Simulation summary

B<sub>2</sub>NP (space group R3m) by PET-MAD-S 1.6 (machine-learned potential) (remark: without LO-TO splitting) → highest zone-center phonon 1007 cm⁻¹
ordered Ga<sub>0.5</sub>Al<sub>0.5</sub>N (space group P3m1) by DFT (PBEsol) → static dielectric constant 9.4
α-magnesium dichloride, at 4 GPa by BLYP+D3(BJ) → volume 19.6 Å³ per atom; vs measured: MgCl2 (R-3m) at ambient pressure: volume 21.88 Å³/atom (diffraction)
ordered MgSe<sub>0.4</sub>Te<sub>0.6</sub> (space group I-4m2) by DFT (PBEsol) → density 3.628 g/cm³, mean distance to the nearest neighbour 2.671 Å, lattice constant a 4.423 Å, lattice constant c 30.99 Å, mean distance from the Mg site to its 4 nearest neighbours 2.703 Å
2H-SnS2 (space group P-3m1), -0.8% biaxial strain in the (0001) plane by DFT-LDA → volume 21.6 Å³ per atom
chromium ditelluride (CrTe<sub>2</sub>) (space group Pa-3), spins alternating (001) planes by DFT (PBEsol) → volume 22.7 Å³ per atom
MgCdPb2O4 (space group Pm), +3.6% shear strain between [001] and [010] by HSE06@PBE → computed band gap 2.96 eV
thortveitite-type magnesium pyroarsenate, +1.6% uniaxial strain along [100] by DFT (PBEsol) → energy relative to the unstrained cell 0.770 meV/atom, uniaxial stress, positive in tension 1.503 GPa
TiSSe (space group R3m), on the lattice of MoSSe by LAK → computed smallest direct gap 0.608 eV
NbSi4C5 (space group I-4m2), +0.5% uniaxial strain along [001] by DFT (PBE) → volume 11.3 Å³ per atom
ReMoO6 (space group P4mm), +3% uniaxial strain along [100], other dimensions held by DFT-LDA → density of states within about 0.2 eV of the Fermi level 0.165 states/eV per atom
tetragonal PTO by r2SCAN meta-GGA (remark: doubtful: it includes the strain energy of another functional's geometry) → formation energy -2.53 eV per atom; vs measured: formation enthalpy -1198.7 kJ/mol (macedonite, 298.15 K)
Al<sub>2</sub>AgCo<sub>2</sub> (space group R-3m) by PET-OMat-S (machine-learned potential) → shear modulus (Hill average) 48.03 GPa, Young's modulus (Hill average) 127.6 GPa, elastic constant C11 182.3 GPa, elastic constant C12 106.5 GPa, elastic constant C13 71.97 GPa, elastic constant C33 251.8 GPa
PbCsCl<sub>2</sub>I (space group Pmmm) by PET-MAD-S 1.6 (machine-learned potential) → volume 41.2 Å³ per atom
Ni<sub>3</sub>RbCs<sub>2</sub>F<sub>9</sub> (space group P6<sub>3</sub>/mmc) by r2SCAN meta-GGA → magnetic moment 0.00 μB per atom
2H-germanium carbide by rSCAN (remark: doubtful: it includes the strain energy of another functional's geometry) → formation energy 0.32 eV per atom
NaNiSnO4 (space group Pmc21) by PBE+U → formation energy -1.61 eV per atom
Co<sub>3</sub>Al<sub>3</sub>Nb<sub>2</sub> (space group P-4m2) by DFT (PBEsol) → volume 13.5 Å³ per atom
wurtzite AlP (space group P63mc) by DFT (PBEsol) → bulk modulus 87 GPa; vs measured: AlP (F-43m): bulk modulus 95 GPa
W<sub>3</sub>Se<sub>5</sub>S, two-dimensional structure by HSE03 → computed smallest direct gap 1.915 eV
NiPtCoFe (space group Pmmm) by MS2 → density of states within about 0.2 eV of the Fermi level 0.363 states/eV per atom, mean Fermi velocity 5.688 10⁵ m/s, spin polarisation near the Fermi level -6.40 %, largest spin moment on one atom 3.029 μB
InB5N3P3 (space group P-6m2) by rev-vdW-DF2 → density 2.977 g/cm³, mean distance to the nearest neighbour 1.812 Å, lattice constant a 3.138 Å, lattice constant c 19.87 Å, mean distance from the In site to its 3 nearest neighbours 1.812 Å
rocksalt lithium iodide, at 4 GPa by B3LYP → computed band gap 5.90 eV; vs measured: LiI (NaCl structure, Fm-3m) at ambient pressure: band gap 6.1 eV
ordered HgS<sub>0.5</sub>Se<sub>0.25</sub>Te<sub>0.25</sub> (space group P3m1), P3m1 order with 30% unlike pairs by PW91 (remark: doubtful: it includes the strain energy of another functional's geometry) → energy relative to the P3m1 order with 20% unlike pairs 0.112 meV/atom